Simulation summary

Compound, Symmetry, System, Method, Remark, V/N [Å³/atom], lab value
BeZn2O3, Imm2, -, MACE-MPA-0 (machine-learned potential), -, 10.3, -
AlBNSb, Cm, -0.75% uniaxial strain along [010], PBEsol, -, 15.5, -
PdNi, Fd-3m, -, EAM (force field), -, 13.2, -
In₂Ga₂P₃As, "R3m, #160", +3% [0001] uniaxial strain, PBEsol, -, 23.7, -
TiTa2NbC4, C2/m, -1% uniaxial strain along [100], PET-MAD-S 1.6 (machine-learned potential), -, 10.9, -
Li₂ZnTiH₈, "P1̄, #2", -3% [001] uniaxial strain, PET-OMat-S (machine-learned potential), doubtful: it relaxed to a cell whose proportions differ from the given one's by over 8%, 9.3, -
α-quartz SiO₂, -, -, RPBE, -, 14.0, volume = 12.58 Å³/atom (diffraction)
pyrochlore Y₂Mn₂O₇, -, -, PBEsol, -, 10.9, volume = 11.03 Å³/atom (diffraction)
RuNiCuAl, "P4mm, #99", -2% [001] uniaxial strain, PBEsol, -, 12.0, -
CaMgAsI, "Pmm2, #25", biaxially strained by +1% in the (001) plane, PBE+D3(BJ), -, 36.1, -
CaPbZr2O6, P4/mmm, -, LDA, -, 13.6, -
RhTe₂, "Pnnm, #58", +0.5% [010] uniaxial strain, PBEsol, -, 23.5, unstrained RhTe2 (Pa-3): volume = 22.27 Å³/atom (diffraction)
HfZrGe2O8, I-4m2, -, PBEsol, -, 11.6, -
TaCuAl, "Amm2, #38", P = 2 GPa, PET-OMAD-S (machine-learned potential), -, 14.0, -
WMo₂N₃, "P6̄m2, #187", -, r²SCAN, -, 10.0, -
rock-salt ZrN, Fm-3m, -, PBE, -, 12.0, volume = 11.99 Å³/atom (diffraction)
W4SSe7, Cm, +3% uniaxial strain along [100], r2SCAN+rVV10, -, 21.0, -
MnFeCo₄Ni₂, "P3m1, #156", biaxially strained by -2% in the (0001) plane, PBEsol, -, 10.1, -
Ca₅Ge₃H, "I4/mcm, #140", -, PET-OMat-S (machine-learned potential), -, 24.4, -
In₄SbAs₃, "P4̄3m, #215", biaxially strained by +1% in the (001) plane, GFN1-xTB (tight binding), -, 29.9, -
rock salt PbSe, "Fm3̄m, #225", -, GFN1-xTB (tight binding), -, 26.0, "volume = 28.67 Å³/atom (298 K, diffraction)"
TaNbMoP₃, "P6̄, #174", -, PET-OMAD-S (machine-learned potential), -, 15.0, -
BaSrTiSnO6, Pmmm, -1.2% biaxial strain in the (100) plane, PET-MAD-S 1.6 (machine-learned potential), -, 12.8, -
W₂MoReTe₈, "Pm, #6", -, PBE+D3(BJ), -, 24.6, -
6H-SiC, "P6₃mc, #186", "initial space group P63mc, form 1", r²SCAN, -, 10.3, "volume = 10.36 Å³/atom (6-layer polytype, diffraction)"
orthorhombic SiS₂, -, -, PBE+D3(BJ), -, 23.7, volume = 24.96 Å³/atom (diffraction)
SiGe, "P6₃/mmc, #194", -, r²SCAN, -, 17.8, -
Cs2Zn3N2Se, P6/mmm, at 3 GPa, LDA, -, 25.2, -
wurtzite AlAs, P63mc, -, revPBE, -, 24.0, AlAs (F-43m): volume = 22.67 Å³/atom (diffraction)
BaCaSi4, C2221, -, SevenNet-0 (machine-learned potential), -, 23.5, -
Mg₃Pb₅S₇Se, "R3m, #160", -, PBEsol, -, 22.9, -
Li₂NiW₂O₈, "P1̄, #2", biaxially strained by -1.5% in the (010) plane, MACE-MPA-0 (machine-learned potential), -, 10.8, unstrained Li2NiW2O8 (P-1): volume = 10.34 Å³/atom (diffraction)